[r2SCAN+rVV10] AgGaSnSe₄ (I4̄): calculated band gap = 1.3 eV [observed: AgGaSnSe4 (tetragonal): band gap = 1.7 eV]
[HSEsol] Ga₂SiTe (I4̄2d): calculated band gap = 1.3 eV
[GW (G0W0 from r2SCAN)] hexagonal Ga₂S₃, start: r²SCAN: calculated band gap = 3.4 eV [observed: Ga2S3 (monoclinic, Cc): band gap = 3.05 eV (single crystal, 300 K, thermoreflectance)]
[HSE06 hybrid DFT] CuIn₂Ga₂Sb₂PTe₂ (I4̄m2): calculated band gap = 0.6 eV
[HSE06 hybrid DFT] La₂CrO₆ (C2/c): calculated band gap = 3.3 eV [observed: band gap = 2.39 eV (powder, diffuse reflectance absorption edge)]
[HSE06 hybrid DFT] Cu₃VS₄ (P4̄3m): calculated band gap = 2.0 eV [observed: band gap = 1.55 eV (powder, optical spectroscopy)]
[r2SCAN+U] Mg11Mn2O13 (P-1): calculated band gap = 3.4 eV
[HSE06 with spin-orbit coupling] CdSO3 (P21/c): calculated band gap = 4.9 eV
[HSE06 hybrid DFT] MnZr₃(P₂O₇)₄ (P1): calculated band gap = 3.4 eV
[G0W0 with spin-orbit coupling] MgCd₂Te₃ (Cc): calculated band gap = 2.3 eV
[r2SCAN+rVV10] Hf₄ON (P2₁/c): calculated band gap = 0.0 eV
[DD-r2SCANH with spin-orbit coupling] AgIrS₂ (P2₁/m): calculated band gap = 1.6 eV
[HSE06 hybrid DFT] NaInTe₂ (Ibam): calculated band gap = 1.6 eV
[HSE06 hybrid DFT] Sr₂PdO₃ (Immm): calculated band gap = 2.1 eV
[HSE06 hybrid DFT] Cs₈Mg₃Hg(SeO₄)₈·24H₂O (P1̄): calculated band gap = 5.5 eV
[r2SCANh] TbCoO₃ (Pnma) (remark: 4f levels left out): calculated band gap = 2.4 eV
[HSE06 hybrid DFT] RbC₄O₄N₃H₂ (P2₁/c): calculated band gap = 5.1 eV
[GW (G0W0 from r2SCAN)] Ti₁₆Sn₈O₄₇Te (Cm), start: r²SCAN: calculated band gap = 1.8 eV
[GW (G0W0 from r2SCAN)] CsDy5S8 (C2/m), start: r²SCAN (remark: 4f levels left out): calculated band gap = 3.7 eV
[DD-RSH-CAM with spin-orbit coupling] Mg2HgSe3 (Cmc21): calculated band gap = 2.8 eV
[HSE06 hybrid DFT] Li₃ReN₃ (P2₁/c): calculated band gap = 2.8 eV
[HSE06 hybrid DFT] CsCuPdS₅ (P2₁/m): calculated band gap = 2.0 eV
[HSE06 hybrid DFT] MgSc₂S₄ (Fd3̄m): calculated band gap = 2.6 eV [observed: band gap = 3.0 eV (powder, 300 K, optical)]
[HSE06 hybrid DFT] BiIn₂Te₄ (I4/m): calculated band gap = 0.9 eV